First-principles data

Formula & Symmetry & Functional & Result & expt. \\
\hline
LiHoP$_2$S$_6$ & P$\bar{3}$1c & r²SCAN+rVV10 & bulk modulus 25 GPa & - \\
Tl$_2$SiSe$_3$ & P$\bar{1}$ & r²SCAN+rVV10 & mean atomic volume 29 Å3/atom & - \\
Zn(OH)2·H2O & Pna21 & r²SCAN+rVV10 & formation energy per atom -1.2 eV atom⁻¹ & - \\
Bi$_2$MnGaO$_6$ & Cm & r²SCAN+rVV10 & total magnetic moment per atom 0.4 Bohr magnetons per atom & - \\
MgTe & F$\bar{4}$3m & GGA-PBEsol & total magnetic moment per atom 0.0 Bohr magnetons per atom & - \\
CsCuO & Cmcm & r²SCAN+rVV10 & mean atomic volume 25 Å3/atom & volume = 25.60 Å³/atom (diffraction) \\
Cs$_2$HgTe & Fm$\bar{3}$m & r²SCAN & formation energy per atom -0.9 eV atom⁻¹ & - \\
NaV3O8 & C2/c & r²SCAN+U & calculated min. direct gap 2.03 eV & - \\
Sr2SiSe4 & P21/m & GGA-PBE & mean atomic volume 29 Å3/atom & - \\
Ba3LaCu3NiO8 & C2/c & r²SCAN & ρ 6.41 g cm⁻³; energy relative to the most stable decomposition products 52 meV per atom; cohesive energy 5.11 eV atom⁻¹ & - \\
TaMo$_2$B$_3$ & Cmcm & GGA-PBE & total magnetic moment per atom 0.0 Bohr magnetons per atom & - \\
CuZnF$_4$ & P2$_1$/c & r²SCAN & ρ 4.96 g cm⁻³; energy relative to the most stable decomposition products 7 meV per atom; cohesive energy 3.69 eV atom⁻¹ & - \\
LaNi$_4$B$_4$ & P4$_2$/n & GGA-PBE & total magnetic moment per atom 0.0 Bohr magnetons per atom & - \\
NaCu3Nb4O12 & Im-3 & r²SCAN & mean atomic volume 11 Å3/atom & - \\
Cu2Mn2SiTe5 & C2 & r²SCAN & maximum altermagnetic spin splitting 0.29 eV; average altermagnetic (AM) splitting of opposite-spin bands 0.031 eV; energy by which the lowest altermagnetic ordering is favored over its best non-AM competitor 2.7 meV per magnetic atom & - \\
ReP$_2$O$_7$ & Pnnm & r²SCAN & ρ 4.10 g cm⁻³; energy relative to the most stable decomposition products 49 meV per atom; cohesive energy 5.45 eV atom⁻¹ & - \\